[DFT-PBEsol] Hf₂Ti₂C (No. 164): mean atomic volume = 16.6 Å^3/atom
[DFT (r2SCAN)] 6H-SiC, at 5 GPa: mean atomic volume = 10.1 Å^3/atom; vs lab value: SiC (6-layer polytype, P63mc) at ambient pressure: volume 10.36 Å³/atom (diffraction)
[SCAN+rVV10] Cd2Al2O5 (R3m): electron effective mass = 0.26 m₀
[hybrid DFT (HSE06)] ZrSeH₂ (No. 160): formation energy from the elements = -0.92 eV per atom
[hybrid DFT (HSE06)] TiCoSi (No. 186): formation energy from the elements = -0.56 eV per atom
[DFT (r2SCAN)] ordered Ge₀.₁₂₅Si₀.₈₇₅C (No. 216): lowest zone-center optical phonon frequency (negative if imaginary) = 213.2 1/cm, orientation-averaged phonon thermal conductivity at 300 K = 204.7 W m⁻¹ K⁻¹, isotopically pure lattice thermal conductivity κ_pure at 300 K, averaged over x, y and z = 262.4 W m⁻¹ K⁻¹
[PBEsol+D4] KLuO₂ (No. 166): static k value = 14.3
[PET-MAD-S 1.6 (machine-learned potential)] CsSnH (No. 40), +1.5% shear strain between [010] and [100] (remark: without LO-TO splitting): maximum zone-center phonon frequency (no LO-TO splitting) = 1593 1/cm
[hybrid DFT (HSE06)] Ag₄Sc (No. 87) (remark: doubtful: it includes the strain energy of another functional's geometry): formation energy from the elements = -0.19 eV per atom
[DFT (r2SCAN)] K₂MgH₃F (No. 71): formation energy from the elements = -1.10 eV per atom
[vdW-DF-cx] PtGe (No. 198) (remark: without LO-TO splitting): maximum zone-center phonon frequency (no LO-TO splitting) = 220 1/cm
[DFT-PBEsol] ordered Ge₀.₇₅Sn₀.₂₅Se₀.₂₅Te₀.₇₅ (No. 123): B0 = 54 GPa
[PET-OMat-S (machine-learned potential)] Sn6S2Se3Te (C2/m): formation energy from the elements = -0.40 eV per atom
[PBEsol+DMFT] TiRu₂Sb (No. 123): largest local d moment surviving at long times in the paramagnet = 0.104 Bohr magnetons, largest equal-time local magnetic moment of any d shell = 1.544 Bohr magnetons, mass enhancement m*/m = 1.153
[PET-OMAD-S (machine-learned potential)] Ti₂CuB₂ (No. 65): lowest zone-center optical phonon frequency (negative if imaginary) = 187.2 1/cm
[r2SCAN+D3(BJ)] α-NSe, at 0.5 GPa: lowest zone-center optical phonon frequency (negative if imaginary) = 38.84 1/cm
[DFT-PBEsol] TiTaMoAl (F-43m): formation energy from the elements = -0.22 eV per atom
[B3LYP+SOC] Cd6ZnTe7 (R3m): calculated Eg^dir = 1.390 eV
[hybrid DFT (HSE06)] Sr4La2AlInO2 (I4/mmm): formation energy from the elements = -1.31 eV per atom
[DFT (LDA)] HgCd₂STe₂ (No. 5) (remark: doubtful: the gap is so narrow that the bands may be crossed or inverted): calculated energy gap = 0.02 eV
[DFT (LDA)] Ti₅W₃ (No. 123): density of states within about 0.2 eV of the Fermi energy = 1.619 states/eV per atom
[PET-MAD-S 1.6 (machine-learned potential)] ZrVC (No. 65): lowest zone-center optical phonon frequency (negative if imaginary) = 50.29 1/cm
[PET-MAD-S 1.6+D3(BJ) (machine-learned potential)] SrPdCl₆ (No. 148): formation energy from the elements = -1.42 eV per atom
[PET-OMat-S (machine-learned potential)] Zr₂N (No. 166): lowest zone-center optical phonon frequency (negative if imaginary) = 148.4 1/cm
[TPSS] CsRbCa2Bi2 (P4mm): calculated Eg^dir = 1.236 eV
[hybrid DFT (HSE06)] WTi₂SiC₄ (No. 156): mean atomic volume = 12.2 Å^3/atom
[DFT (LDA)] ScGa3Al4N8 (P3m1): formation energy from the elements = -1.32 eV per atom
[PET-OMat-S (machine-learned potential)] GaAl3N3Sb (Amm2): formation energy from the elements = -0.43 eV per atom
[hybrid DFT (HSE06)] ordered Al₀.₂₅In₀.₇₅P₀.₅As₀.₂₅Sb₀.₂₅ (No. 1), +1% uniaxial strain along [010]: a = 5.987 Å, length of lattice vector b = 6.072 Å, unit cell dimension c = 7.298 Å, density = 4.832 g/cc, ⟨dNN⟩ = 2.500 Å, minimum first-shell coordination distance d_min of As = 2.495 Å
[hybrid DFT (HSE06)] Pb₃Sn₃SeS₅ (No. 8): lowest zone-center optical phonon frequency (negative if imaginary) = 41.24 1/cm
[rVV10] PtGe₃Se₄Te₄ (No. 8): formation energy from the elements = -0.11 eV per atom
[DFT-PBEsol] KCaI2Br (Cmcm): formation energy from the elements = -1.87 eV per atom